Calculated properties

RPBE gives half-Heusler TiPdSb (compare: mixture) a V_RPBE of 20.83 Å3/atom, an E_form (GGA-RPBE) of -0.467 eV per atom and a RPBE max. site moment of 0.69 Bohr magnetons.

RPBE predicts that ErInTe2 (R-3m) (compare: elements) (remark: 4f levels left out) has a V_RPBE of 35.64 Å3/atom and an E_form (GGA-RPBE) of -0.969 eV per atom.

As measured, TiGe2 (Fddd) has a volume of 15.97 Å³/atom (diffraction). RPBE gives C49 titanium digermanide (compare: mixture) a V_RPBE of 16.80 Å3/atom and an E_form (GGA-RPBE) of -0.368 eV per atom.

RPBE predicts that MgPtGe (F-43m) (compare: structure) has a V_RPBE of 19.42 Å3/atom and an E_form (GGA-RPBE) of -0.566 eV per atom.

RPBE predicts that Ag4 Mg1 (I4/m) (compare: elements) has a V_RPBE of 18.75 Å3/atom and an E_form (GGA-RPBE) of -0.126 eV per atom.

RPBE predicts that Hf1 Zr3 (Pm-3m) (compare: mixture) has a V_RPBE of 23.65 Å3/atom and an E_form (GGA-RPBE) of 0.052 eV per atom.

RPBE predicts that Cl2 Li3 N3 (C2/m) (compare: mixture) has a V_RPBE of 15.64 Å3/atom and an E_form (GGA-RPBE) of -0.867 eV per atom.

RPBE gives O7 P2 Pb1 (P212121) (compare: mixture) a V_RPBE of 15.35 Å3/atom and an E_form (GGA-RPBE) of -1.566 eV per atom.

RPBE gives Ge1 Mg1 Zr1 (Pnma) (compare: mixture) a V_RPBE of 19.64 Å3/atom and an E_form (GGA-RPBE) of -0.474 eV per atom.

In experiments on MgPt (P213), the formation enthalpy is -157 kJ/mol, or -0.816 eV per atom (give or take 0.022, at 298 K, by solution calorimetry). RPBE predicts that MgPt (P213) (compare: structure) has a V_RPBE of 16.95 Å3/atom and an E_form (GGA-RPBE) of -0.700 eV per atom.

RPBE predicts that Na1 O6 Pb4 Rb3 (R3) (compare: mixture) has a V_RPBE of 26.51 Å3/atom and an E_form (GGA-RPBE) of -1.117 eV per atom.

RPBE predicts that K4Cu2Te5 (Imm2) (compare: mixture) has a V_RPBE of 35.58 Å3/atom and an E_form (GGA-RPBE) of -0.631 eV per atom.

RPBE predicts that As1 S1 Sn2 (R-3m) (compare: mixture) has a V_RPBE of 25.25 Å3/atom and an E_form (GGA-RPBE) of -0.112 eV per atom.

RPBE predicts that Pt2 Sc1 Ti1 (Fm-3m) (compare: mixture) has a V_RPBE of 17.41 Å3/atom and an E_form (GGA-RPBE) of -0.958 eV per atom.

Experimentally, ScS (Fm-3m) has a volume of 17.23 Å³/atom (diffraction) and a formation enthalpy of -413 kJ/mol, or -2.14 eV/atom (powder, 298 K, mass-loss Knudsen effusion). RPBE predicts that rock-salt ScS (Fm-3m) (compare: structure) has a V_RPBE of 18.27 Å3/atom and an E_form (GGA-RPBE) of -1.759 eV per atom.

RPBE gives Nb2 O3 Ta1 (P4/mmm) (compare: mixture) a V_RPBE of 12.87 Å3/atom and an E_form (GGA-RPBE) of -1.839 eV per atom.

In experiments on LiBF4 (P3121), the volume is 12.67 Å³/atom (200 K, diffraction). In experiments on LiBF4 (orthorhombic), the formation enthalpy is -1876 kJ/mol (298.15 K). RPBE gives lithium borofluoride (LiBF4) (I41/amd) (compare: structure) a V_RPBE of 16.03 Å3/atom and an E_form (GGA-RPBE) of -2.841 eV per atom.

RPBE predicts that Co2AlGe2 (P-3m1) (compare: mixture) has a V_RPBE of 14.06 Å3/atom and an E_form (GGA-RPBE) of -0.247 eV per atom.

RPBE gives TaNbB4 (Pmmm) (compare: mixture) a V_RPBE of 9.38 Å3/atom and an E_form (GGA-RPBE) of -0.678 eV per atom.

When CaNiH3 (Pm-3m) is measured, the volume is 8.96 Å³/atom (diffraction). RPBE gives CaNiH3 (Pm-3m) (compare: mixture) a V_RPBE of 9.06 Å3/atom and an E_form (GGA-RPBE) of -0.361 eV per atom.

RPBE predicts that B6 U1 (Pm-3m) (compare: mixture) has a V_RPBE of 9.81 Å3/atom, an E_form (GGA-RPBE) of -0.302 eV per atom and a RPBE max. site moment of 2.29 Bohr magnetons.

RPBE predicts that Cu2 O2 Sr1 (I41/amd) (compare: mixture) has a V_RPBE of 15.85 Å3/atom and an E_form (GGA-RPBE) of -1.271 eV per atom.

RPBE predicts that Be2 Zr1 (P6/mmm) (compare: mixture) has a V_RPBE of 13.89 Å3/atom and an E_form (GGA-RPBE) of -0.175 eV per atom.

Experiment gives Sb1 Ta3 (Pm-3n) a volume of 18.24 Å³/atom (diffraction). RPBE predicts that Sb1 Ta3 (Pm-3n) (compare: elements) has a V_RPBE of 18.90 Å3/atom and an E_form (GGA-RPBE) of -0.079 eV per atom.